First-principles data

GW (G₀W₀@PBE) gives Cs₂NaAlF₆ [Fm3̄m] a calculated smallest direct gap of 10.47 eV.
GGA-PBEsol gives KHClI [Pm] (at 2 GPa) a calculated smallest direct gap of 3.790 eV.
HISS gives CuGa3As2Te2 [P-4m2] (+0.5% biaxial strain in the (110) plane) a calculated smallest direct gap of 1.265 eV, an energy relative to the unstrained cell of 0.389 meV/atom and a mean in-plane stress, positive in tension of 0.514 GPa.
DD-r²SCANH+SOC predicts that KLi₂F₃ [Immm] has a calculated smallest direct gap of 13.51 eV.
HISS+SOC gives α-germanium telluride [R3m] a calculated smallest direct gap of 1.204 eV.
HSE gives GaAl5Sb6 [Pmm2] a calculated smallest direct gap of 1.734 eV.
RS-DDH predicts that Rb₂LiIrI₆ [P3̄m1] (external pressure of 4 GPa) has a calculated smallest direct gap of 2.783 eV.
As measured, unstrained Cu3AsS4 (Pmn21) has a smallest direct gap of 1.44 eV (optical and photocurrent spectra). HSE12s predicts that Cu₃AsS₄ [Pmn2₁] (+1% biaxial (100) strain at constant perpendicular cell length) has a calculated smallest direct gap of 1.645 eV, an energy relative to the unstrained cell of 1.883 meV/atom and a mean in-plane stress, positive in tension of 1.589 GPa.
HSE gives RbAg₂H₃ [Immm] a calculated smallest direct gap of 2.303 eV.
Measurements on PbSe0.5Te0.5 (alloy, Fm-3m) find a band gap of 0.3 eV (300 K, optical gap). HSEsol gives Pb₂SeTe [R3̄m] a calculated smallest direct gap of 0.797 eV.
QSGW gives magnesium cyanamide [P6₃/mmc] a calculated smallest direct gap of 7.061 eV.
r²SCAN gives YNbSe₄ [C2/c] (remark: doubtful: the gap is so narrow that the bands may be crossed or inverted) a calculated smallest direct gap of 0.360 eV.
HSE predicts that AlInO₃ [P6₃/mmc] has a calculated smallest direct gap of 3.300 eV.
TASK predicts that BaMgPH [P6₃mc] has a calculated smallest direct gap of 2.735 eV.
Measurements on MgSe (zinc blende, F-43m) find a band gap of 4.05 eV (300 K). ωB97X gives wurtzite magnesium selenide a calculated smallest direct gap of 8.034 eV.
BEEF-vdW predicts that HRhS₂ [Pmn2₁] has a calculated smallest direct gap of 0.512 eV.
DFT-LDA gives Tl₂HfCl₂Br₄ [C2/m] a calculated smallest direct gap of 2.964 eV.
PBEsol+D3(BJ) predicts that Mg₂SnSiN₄ [I4̄2m] (external pressure of 5 GPa) has a calculated smallest direct gap of 2.109 eV.
HSE predicts that AgSnBr3 [P1] has a calculated smallest direct gap of 3.389 eV.
DD-r²SCANH+SOC predicts that BaMgAsBr [P4/nmm] (under biaxial strain of +2% in the (110) plane) has a calculated smallest direct gap of 2.477 eV.
GGA-PBEsol gives SrHfP₂O₈ [P3̄] a calculated smallest direct gap of 4.341 eV.
HSE06+D3 predicts that germanium disulfide [Ibam] (lattice fixed to that of SiS₂) has a calculated smallest direct gap of 3.506 eV.
TASK gives PbMgS₂ [R3̄m] a calculated smallest direct gap of 2.863 eV.
HSE gives antiperovskite Sr₃PbO (under biaxial strain of +1% in the (110) plane) a calculated smallest direct gap of 0.193 eV, an energy relative to the unstrained cell of 1.863 meV/atom and a mean in-plane stress, positive in tension of 1.064 GPa.
GGA-PBEsol predicts that SrB₂PtO₆ [R3̄] (under biaxial strain of +3% in the (112̄0) plane) has a calculated smallest direct gap of 2.335 eV.
HSE gives AuGaSnS₄ [I4̄] a calculated smallest direct gap of 1.878 eV and a hole mass (harmonic mean over directions) of 0.444 m_e.
TASK predicts that TiRuAl₂ [F4̄3m] (under biaxial strain of +1.2% in the (001) plane) has a calculated smallest direct gap of 0.861 eV.
GGA-PBEsol predicts that Mg₂In₃GaO₈ [R3̄m] has a calculated smallest direct gap of 1.975 eV.
HSE gives ZnIn3SbTe4 [P1] (on the lattice of ZnIn3AsTe4) a calculated smallest direct gap of 1.580 eV.
DFT-LDA gives NaScPb₂O₆ [R3] (+1% biaxial (101̄0) strain at constant perpendicular cell length) a calculated smallest direct gap of 1.035 eV.
In experiments on unstrained SnS (alpha-SnS, orthorhombic Pnma), the smallest direct gap is 1.39 eV (single crystal, 27 K, spectroscopic ellipsometry). HSE predicts that α-SnS [Pnma] (+2% biaxial strain in the (100) plane) (remark: doubtful: the result may owe much to the strain of another method's geometry) has a calculated smallest direct gap of 1.782 eV.
DD-r²SCANH+SOC predicts that K₂InBiIBr₅ [P1] has a calculated smallest direct gap of 1.413 eV.